{"formula": "orthorhombic Ga2AlN2Sb", "sg": "Imm2, No. 44", "xc": "DFT (r2SCAN)", "volume [Å3/atom]": 18}
{"formula": "cubic AgSbAs", "sg": "P2_13, No. 198", "case": "pressure: 1 GPa", "xc": "DFT (PBEsol)", "volume [Å3/atom]": 22}
{"formula": "monoclinic AgCu", "sg": "P2_1/m, No. 11", "case": "-0.75% [001] uniaxial strain", "xc": "DFT (PBEsol)", "volume [Å3/atom]": 14}
{"formula": "monoclinic CoInPd4", "sg": "Pm, No. 6", "xc": "DFT (PBEsol)", "volume [Å3/atom]": 15}
{"formula": "tetragonal PtTi4Al5", "sg": "P4/m, No. 83", "case": "+1.2% [001] uniaxial strain", "xc": "EAM (force field)", "remark": "doubtful: it relaxed to a cell whose proportions differ from the given one's by over 8%", "volume [Å3/atom]": 17}
{"formula": "hexagonal MnCN2", "sg": "P6_3/mmc, No. 194", "xc": "r²SCAN-L", "remark": "not the ground state", "volume [Å3/atom]": 11}
{"formula": "CrFe3Te4", "sg": "P-43m", "xc": "DFT (PBEsol)", "volume [Å3/atom]": 23}
{"formula": "cubic Mg2NiCd", "sg": "Fm-3m, No. 225", "xc": "DFT-LDA", "volume [Å3/atom]": 16}
{"formula": "orthorhombic C6H10N2O4", "sg": "Ibam, No. 72", "xc": "CHGNet 0.3.0+D3(BJ) (machine-learned potential)", "volume [Å3/atom]": 8, "lab value": "volume = 8.17 Å³/atom (293 K, diffraction)"}
{"formula": "tetragonal Ti3Au5", "sg": "P4/mmm, No. 123", "xc": "DFT (r2SCAN)", "volume [Å3/atom]": 17}
{"formula": "rhombohedral Mg7S5Se2", "sg": "R-3m, No. 166", "case": "biaxially strained by -0.8% in the (0001) plane", "xc": "hybrid DFT (HSE06)", "volume [Å3/atom]": 18}
{"formula": "monoclinic TiNbSi4", "sg": "C2/m, No. 12", "case": "biaxially strained by -1.5% in the (001) plane", "xc": "DFT (r2SCAN)", "volume [Å3/atom]": 14}
{"formula": "triclinic Ga2Al3InN6", "sg": "P1, No. 1", "xc": "PET-OMAD-S (machine-learned potential)", "volume [Å3/atom]": 12}
{"formula": "Ag2LiSbTe4", "sg": "I-42m", "xc": "BEEF-vdW", "volume [Å3/atom]": 35}
{"formula": "monoclinic Ni3In2Te2", "sg": "C2/m, No. 12", "case": "biaxially strained by +0.5% in the (100) plane", "xc": "DFT (r2SCAN)", "volume [Å3/atom]": 19}
{"formula": "rhombohedral PSb2Te4", "sg": "R-3m, No. 166", "xc": "rVV10", "volume [Å3/atom]": 31}